Calculated properties

crystal; space group; case; theory; remark; average volume per atom [Å³ per atom]; measured
Mo6RhNi; Pm-3; -; r2SCAN meta-GGA; -; 14.8; -
CsK3H4O4; #1; -; SevenNet-0 (machine-learned potential); -; 15.8; -
Zr2CN; #51; -; r2SCAN meta-GGA; -; 12.5; -
NaCa2CsCl6; #146; -; r2SCAN meta-GGA; -; 29.6; -
Hg3ZnS2Te2; #25; +2.4% biaxial strain in the (001) plane; DFT-LDA; -; 27.7; -
In4N2PAs; #160; -; HISS; -; 20.4; -
TaRh7; #225; -; OFR2; -; 14.0; -
TiZrBi; #139; -; PET-OMAD-S (machine-learned potential); -; 21.7; -
ordered Mo0.25W0.75O3; #8; -; PET-MAD-S 1.6 (machine-learned potential); -; 14.0; -
Sc2RuIn; #123; at 1 GPa; DFT-LDA; -; 18.0; Sc2RuIn (P4/mmm) at ambient pressure: volume = 19.23 Å³/atom (293 K, diffraction)
Rb2VF4; #139; +0.5% biaxial strain in the (001) plane; HSE06 hybrid DFT; -; 17.6; -
BaAl2Ge2; #69; -; HSE06 hybrid DFT; doubtful: it relaxed to a cell whose proportions differ from the given one's by over 8%; 23.8; BaAl2Ge2 (I4/mmm): volume = 23.56 Å³/atom (diffraction)
InGaSbAs; #156; -; DFT (PBEsol); -; 28.4; -
CaRh2Sn2; Fmmm; -; r2SCAN+rVV10; -; 21.4; -
CaMo2O4; #141; -; r2SCAN meta-GGA; -; 12.0; -
Ga3N2As; #119; -; SG4; -; 14.5; -